r2SCAN+rVV10 run on C₆H₁₀INO₂ (P-1, triclinic), at 4 GPa finished: harmonic mean of the directional hole effective masses = 2.358 m0
MACE-MPA-0 (machine-learned potential) run on AgIn6Sb (P4/mmm) (remark: doubtful: it relaxed to a cell whose proportions differ from the given one's by over 8%) finished: isotropic shear modulus μ (Hill approximation) = 4.44 GPa, E_Hill = 12.83 GPa, stiffness matrix element C11 = 40.77 GPa, stiffness matrix element C12 = 36.58 GPa, stiffness matrix element C13 = 36.56 GPa, stiffness matrix element C33 = 43.72 GPa
PET-OMat-S (machine-learned potential) run on Mn3Ir13 (Amm2) (remark: not the ground state) finished: lowest zone-centre optic mode frequency (negative when imaginary) = 87.58 cm⁻¹
SevenNet-l3i5 (machine-learned potential) run on NaAg₃HfTe₄ (P-43m, cubic) finished: longitudinal sound velocity vl (polycrystalline) = 2.560 km s⁻¹, transverse sound velocity vt of the polycrystalline aggregate = 1.134 km s⁻¹, elastic Debye temperature θD = 118.5 K
PBEsol run on Ba₃Ag₂Bi₄ (C2/m, monoclinic) finished: theoretical density = 7.910 g/cm3, mean distance to the closest neighbouring atom = 3.067 angstrom, cell length a = 12.87 angstrom, unit-cell parameter b = 5.015 angstrom, cell parameter along the c axis = 9.844 angstrom, conventional-cell β = 104.7 deg
HSE06 run on Ga₆Al₂As₅Sb₃ (R3m, rhombohedral), same cell size and shape as Ga₆Al₂P₅Sb₃ finished: theoretical lowest direct band-gap energy E_dir = 0.567 eV
MS1 run on C₁₄H₈O₂ (P2₁/c, monoclinic), at 0.5 GPa finished: theoretical VBM–CBM gap = 2.49 eV
HSE06 run on Au6GeSO8 (I41/amd) finished: theoretical VBM–CBM gap = 0.00 eV
GFN1-xTB (tight binding) run on PdPt₃Se₈ (R-3, rhombohedral), +1.6% isotropic strain within the (0001) plane finished: density of states within about 0.4 eV of the Fermi energy = 0.478 states/eV per atom, ΔE vs. the undeformed cell = 3.458 meV per atom, average in-plane normal stress (+ tensile, − compressive) = 1.656 GPa
AM05 run on Y₂Cu₂Al (Cmmm, orthorhombic) finished: density of states within about 0.2 eV of the Fermi energy = 0.748 states/eV per atom
PBEsol+DMFT run on Ru₃Pd₃Al₅Sn (Cmm2, orthorhombic) finished: theoretical VBM–CBM gap = 0.00 eV
TM run on PtS2O8 (C2/m) finished: theoretical VBM–CBM gap = 1.97 eV
vdW-DF-C09 run on Ni₁₂AlBi₃ (P4/mmm, tetragonal) finished: theoretical VBM–CBM gap = 0.00 eV
HSE06 run on wurtzite CdS (P63mc), +1% uniaxial strain along [1-100], other dimensions held finished: theoretical lowest direct band-gap energy E_dir = 2.161 eV, harmonic mean of the directional hole effective masses = 0.407 m0, ΔE vs. the undeformed cell = 0.403 meV per atom, uniaxial tensile stress (negative in compression) = 0.849 GPa [experiment: unstrained CdS (P63mc): band gap 2.58 eV (at 1.3 K), hole mass 0.8 m_e (300 K)]
r2SCAN+D3(BJ) run on C10H6N4O4 (Fmmm), at 1 GPa (remark: without LO-TO splitting) finished: highest optical phonon frequency at Γ = 3220 cm⁻¹
EAM (force field) run on MoCo3 (P-6m2) finished: average volume per atom = 12.6 Å³/atom [experiment: MoCo3 (P63/mmc): volume 11.69 Å³/atom (diffraction)]
MACE-MPA-0 (machine-learned potential) run on FePd₃Au (Cmcm, orthorhombic) finished: E_form = -0.08 eV atom⁻¹
HSE06+D3(BJ) run on EuRuAs (P4/nmm, tetragonal) (remark: without LO-TO splitting) finished: highest optical phonon frequency at Γ = 278 cm⁻¹
RS-DDH run on CsKIn₂F₆ (R3, rhombohedral), +2.4% isotropic strain within the (10-10) plane finished: theoretical VBM–CBM gap = 5.56 eV
PBEsol run on AuGaOS (P2₁/c, monoclinic) finished: theoretical VBM–CBM gap = 1.51 eV
r2SCAN+rVV10 run on HfTi₂Se₆ (C2/m, monoclinic) finished: E_form = -1.38 eV atom⁻¹
PBE0@PBE run on ordered W₀.₅Mo₀.₅O₃, two-dimensional crystal finished: theoretical VBM–CBM gap = 3.59 eV
PBEsol run on C15 ErAl₂ finished: density of states within about 0.2 eV of the Fermi energy = 2.434 states/eV per atom, spin polarization P close to the Fermi level = -75.67 %, maximum atom-resolved spin moment = 2.482 μB [experiment: ordered moment 8.3 μB (for Er, give or take 0.3, at a low temperature, by neutron diffraction, on a powder)]
r²SCAN run on Pt2NiCuAl6 (P3m1) finished: theoretical density = 7.439 g/cm3, mean distance to the closest neighbouring atom = 2.460 angstrom, cell length a = 4.141 angstrom, cell parameter along the c axis = 10.14 angstrom, average Cu-site bond length (11 nearest neighbors) = 2.611 angstrom
r²SCAN run on CsSe₃ (P-1, triclinic), uniaxial strain ε = +1.6% along [001] finished: harmonic mean of the directional hole effective masses = 2.523 m0
r²SCAN run on Ru₄Cu (Immm, orthorhombic), -1.2% isotropic strain within the (001) plane finished: average volume per atom = 13.1 Å³/atom
MACE-MPA-0 (machine-learned potential) run on CoTiAl6 (P-6m2) finished: lowest zone-centre optic mode frequency (negative when imaginary) = -73.52 cm⁻¹
PET-OMat-S (machine-learned potential) run on PtCo5Al6 (Cmmm) finished: isotropic shear modulus μ (Hill approximation) = 63.61 GPa, E_Hill = 169.7 GPa, Hill-averaged Poisson ratio = 0.334, longitudinal sound velocity vl (polycrystalline) = 5.865 km s⁻¹, transverse sound velocity vt of the polycrystalline aggregate = 2.930 km s⁻¹, elastic Debye temperature θD = 425.5 K
HSE06 run on RbYbSe₂ (R-3m, rhombohedral), -1% isotropic strain within the (0001) plane finished: theoretical density = 5.925 g/cm3
LDA run on rock-salt NpP finished: B0 = 108 GPa
r2SCAN+rVV10 run on Ca₂CdZnO₂S₂ (P3m1, trigonal) finished: average volume per atom = 18.1 Å³/atom
optPBE-vdW run on Cd₂SnSe₃ (P-3m1, trigonal) finished: theoretical VBM–CBM gap = 0.00 eV